GGA-PBEsol predicts that monoclinic CaNb₂O₆ (calcium niobium oxide) (C2/m) (+1% (001) biaxial strain) has a volume of 13.8 Å³/atom. Experiment gives unstrained CaNb2O6 (Pbcn) a volume of 12.41 Å³/atom (diffraction).
r²SCAN+SOC predicts that trigonal Mg₂BeZn₃Te₆ (magnesium beryllium zinc telluride) (P3m1) has a volume of 29.3 Å³/atom.